First-principles data

[r2SCANh] Hf3PdPtAuAl2Sb (space group P3m1): calculated Eg = 0.84 eV
[GW (G0W0 from r2SCAN)] tetragonal K2PdS4Sn (space group I4/mcm, No. 140), start: r²SCAN: calculated Eg = 2.76 eV
[r2SCAN] rhombohedral As2LaZr (space group R-3m, No. 166): calculated Eg = 0.00 eV
[DD-r2SCANH with spin-orbit coupling] Ca17CuMo5ReO36 (space group P1): calculated Eg = 2.14 eV
[HSE06] tetragonal BeS2Zn (space group I-42d, No. 122): calculated Eg = 4.15 eV
[BEEF-vdW] orthorhombic Al8LaSr3 (space group Pmma, No. 51): calculated Eg = 0.00 eV
[evGW0] monoclinic N4O4 (space group P21/c, No. 14): calculated Eg = 7.62 eV
[r2SCAN+rVV10] Dy2Hf2O7 pyrochlore (remark: 4f levels left out): calculated Eg = 3.62 eV
[HSE06] tetragonal Al2As4BeSi (space group I-4, No. 82): calculated Eg = 1.81 eV
[an optimally tuned hybrid with spin-orbit coupling] tetragonal CaHgMo2O8 (space group I-4, No. 82): calculated Eg = 3.61 eV
[HSE06] Al4As2S3 (space group Cmc21): calculated Eg = 3.61 eV
[r2SCAN] rhombohedral Al12Ga (space group R-3, No. 148): calculated Eg = 0.00 eV
[r2SCAN] rhombohedral O6RuSr4 (space group R-3c, No. 167): calculated Eg = 0.53 eV
[HSE06] CsSrBr3 (space group Pnma): calculated Eg = 5.75 eV
[GW (G0W0 from r2SCAN)] Li3InV2O8 (space group C2/m): calculated Eg = 5.58 eV
[HSE06] Pb11GdSbTe17 (space group P1): calculated Eg = 0.91 eV
[HSE06] cubic Bi2O7Zr2 (space group Fd-3m, No. 227): calculated Eg = 4.03 eV [measured: Bi2O7Zr2 (defect fluorite, Fm-3m): band gap 2.27 eV (powder, UV-Vis-NIR diffuse reflectance)]
[HSE06] NaPtAsSeS (space group P21): calculated Eg = 2.25 eV
[revTPSS] tetragonal MoNTa (space group P4/nmm, No. 129): calculated Eg = 0.00 eV
[r2SCAN] monoclinic Al3Mn2Si (space group C2, No. 5), spin polarization neglected: calculated Eg = 0.00 eV
[HSE06] triclinic F6Li2V (space group P-1, No. 2): calculated Eg = 2.76 eV
[HSE06] monoclinic BaBiO3 (space group C2/m, No. 12): calculated Eg = 0.92 eV
[r2SCAN] tetragonal Al3BaLiN4 (space group I4/m, No. 87): calculated Eg = 2.58 eV
[r2SCANh] triclinic Ge6In14NiS28 (space group P-1, No. 2): calculated Eg = 1.62 eV
[HSE06] ZnO (space group Pbca): calculated Eg = 2.54 eV [measured: ZnO (P63mc): band gap 3.37 eV (300 K)]
[r2SCANh] monoclinic KO40Pb7TcTi15 (space group Cm, No. 8): calculated Eg = 2.28 eV
[DD-RSH-CAM with spin-orbit coupling] cubic Al2Ir4Sb3Ta3 (space group P-43m, No. 215): calculated Eg = 0.84 eV
[r2SCAN+rVV10] tetragonal FH4Li4Rh (space group I4/m, No. 87): calculated Eg = 0.53 eV
[HSE06] rhombohedral Se3Si2 (space group R-3, No. 148): calculated Eg = 2.88 eV
[HSE06] rhombohedral HNSi (space group R3m, No. 160): calculated Eg = 4.75 eV
[r2SCANh] triclinic AsGe15IrO48Sn7 (space group P1, No. 1): calculated Eg = 1.96 eV
[r2SCAN] monoclinic Ge2Na2O5 (space group P21/c, No. 14): calculated Eg = 3.79 eV